Simulation summary

r²SCAN run on BaSrLa2CoTe2O12 in R3 finished: atomic volume = 13 Å³/atom
r²SCAN run on MnFe2Pd3Ni3 in R32, #155 finished: atomic volume = 13 Å³/atom
BEEF-vdW run on SnSiGe2Se8 in C2, #5 finished: atomic volume = 31 Å³/atom
r²SCAN run on CeIrSb in Pnma finished: atomic volume = 22 Å³/atom
GGA-PBEsol run on Mg5Ag4Zn in P4/mmm finished: atomic volume = 18 Å³/atom
PET-OMat-S (machine-learned potential) run on CaSb in P63/mmc, #194 finished: atomic volume = 33 Å³/atom
GGA-PBEsol run on LaRhSi in P213, #198 finished: atomic volume = 21 Å³/atom
r2SCAN+D3(BJ) run on NbSnS2Se2 in C2/m, #12 finished: atomic volume = 24 Å³/atom
GGA-PBEsol run on Ta7Fe6 in R-3m, #166 finished: atomic volume = 14 Å³/atom
MACE-MPA-0 (machine-learned potential) run on BiSbGa2O6 in Cm, #8 finished: atomic volume = 14 Å³/atom
GGA-PBEsol run on TiTaCN in R3m finished: atomic volume = 10 Å³/atom
GGA-PBEsol run on Sr4RhAg in C2/c, #15 finished: atomic volume = 34 Å³/atom
PET-MAD-S 1.6 (machine-learned potential) run on Au4Li3 in Immm, #71 finished: atomic volume = 16 Å³/atom
r²SCAN run on Ru6GaGe in P-6m2 finished: atomic volume = 14 Å³/atom
r²SCAN run on AgAl3 in P4/nmm finished: atomic volume = 16 Å³/atom
r2SCAN+rVV10 run on TiNi2Cu in P4/mmm, #123 finished: atomic volume = 12 Å³/atom
r²SCAN run on Cr2As in P4/nmm, #129 (remark: doubtful) finished: atomic volume = 15 Å³/atom; vs measured: volume 13.64 Å³/atom (diffraction)
PET-MAD-S 1.6 (machine-learned potential) run on Sc4Bi4TeSe3 in I4mm, #107 finished: atomic volume = 26 Å³/atom
PET-OMat-S (machine-learned potential) run on TaV5Nb in P-1, #2 finished: atomic volume = 15 Å³/atom
HISS run on Pd3Au3Ag3In5Sn in R3, #146 finished: atomic volume = 20 Å³/atom
r²SCAN run on CdGeO3 ilmenite in R-3 finished: atomic volume = 11 Å³/atom; vs measured: CdGeO3 (C2/c): volume 12.98 Å³/atom (diffraction)
HSE run on SrPdIn4 in Cmcm finished: atomic volume = 25 Å³/atom
r²SCAN run on lanthanum antimonide (LaSb) in P4/mmm, #123 finished: atomic volume = 30 Å³/atom; vs measured: LaSb (Fm-3m): volume 34.35 Å³/atom (diffraction)
SevenNet-0 (machine-learned potential) run on TiNi5 in Cmmm, #65 finished: atomic volume = 11 Å³/atom
MACE-MPA-0 (machine-learned potential) run on TaNb2Al9 in C2/m, #12 finished: atomic volume = 15 Å³/atom
PET-OMat-S (machine-learned potential) run on TlSe-type In0.5Ga0.5Se in I4/mcm, #140 finished: atomic volume = 27 Å³/atom
r²SCAN run on LaNi2Ga in P63/mmc finished: atomic volume = 18 Å³/atom
r²SCAN run on WRhPtNi in I-4m2, #119 finished: atomic volume = 14 Å³/atom
MACE-MPA-0 (machine-learned potential) run on Ga3Al2P4Sb in R3m, #160 finished: atomic volume = 22 Å³/atom
PET-MAD-S 1.6 (machine-learned potential) run on Ta12Cr in R-3m finished: atomic volume = 18 Å³/atom
PET-OMAD-S (machine-learned potential) run on W2AlInO8 in Pmmm finished: atomic volume = 11 Å³/atom
r²SCAN run on CaLaInGa in F-43m finished: atomic volume = 28 Å³/atom